Experimentally, TiO2 (I41/amd) has a thermal conductivity of 13.9 W/(m K) (film, 345 nm, in the basal plane, 295 K, beam-offset time-domain thermoreflectance). Experimentally, TiO2 (anatase, I41/amd) has a thermal conductivity of 5.7 W/(m K) (300 nm polycrystalline sputtered film, through-thickness, electrical conductivity below 3 S/m, pulsed light heating thermoreflectance). With DFT (PBEsol), we obtain for anatase (titania) an orientation-averaged phonon thermal conductivity at 300 K of 9.446 W/mK, an in-plane (⊥ c) lattice thermal conductivity at 300 K of 11.46 W/mK and an average κL at 300 K (isotopically pure) of 9.476 W/mK.
Calculations on GaAl3SbAs3 (R3m) (-3.6% uniaxial strain along [1-100], other dimensions held) with GFN1-xTB (tight binding) (remark: without LO-TO splitting) yield a highest Γ-point phonon frequency of 372 cm^-1.
Calculations on TiRu3B (Pm-3m) with r²SCAN+rVV10 yield a DOS near EF (about ±0.2 eV) of 0.486 states/eV per atom.
With WC, we obtain for PbCd3TeSSe2 (Cm) an electron effective mass m* of 0.29 mₑ.
Calculations on HgZn3S2Se2 (Cmm2) with r²SCAN-L yield a V/N of 22.9 A^3/atom.
Calculations on Sn3S4Se2 (P3m1) with r²SCAN+rVV10 yield a computed Eg of 1.15 eV.
Calculations on SiGe3O8 (P1) with MACE-MPA-0 (machine-learned potential) yield an alloy formation enthalpy from the C2 parent compounds GeO2 and SiO2 of 5.787 meV per atom.
Calculations on Fr2YInI6 (Fm-3m) with DFT (r2SCAN) yield a V/N of 50.9 A^3/atom.
Calculations on HfH2SeS (C2/m) with SevenNet-0+D3(BJ) (machine-learned potential) yield a Hill-averaged shear modulus GH of 21.08 GPa, a Hill-averaged Young's modulus of 52.76 GPa, a maximum zone-centre vibrational frequency of the computational cell of 4085 cm^-1, a Poisson's ratio νH in the Hill approximation of 0.251, a vL (polycrystal) of 3.315 km/s and a vt (polycrystal) of 1.911 km/s.
Calculations on In2Ga2BN5 (R3m) with hybrid DFT (HSE06) yield a computed Eg (direct) of 1.490 eV.
Calculations on YNaSTe (R3m) (same cell size and shape as YInSTe) with rMGGAC yield a computed Eg (direct) of 2.669 eV.
Calculations on In4Al2PN5 (P3m1) with r²SCAN+rVV10 yield a ΔHf of -0.38 eV per atom.
With DFT (r2SCAN), we obtain for CsLaTe2 (P6_3/mmc) (remark: without LO-TO splitting) a highest Γ-point phonon frequency of 154 cm^-1.
When Mg2Y (P63/mmc) is measured, the volume is 25.47 Å³/atom (diffraction). With DFT-LDA, we obtain for Mg2Y (I4/mmm) a V/N of 24.3 A^3/atom.
Calculations on wurtzite boron phosphide (uniaxial strain ε = -2.4% along [0001]) with DFT (r2SCAN) yield an E_strain of 10.49 meV per atom and a uniaxial stress (tension positive) of -12.27 GPa.
Calculations on Cs2NaInH6 (Fm-3m) (at 4.5 GPa) with DFT (r2SCAN) (remark: without LO-TO splitting) yield a highest Γ-point phonon frequency of 1469 cm^-1.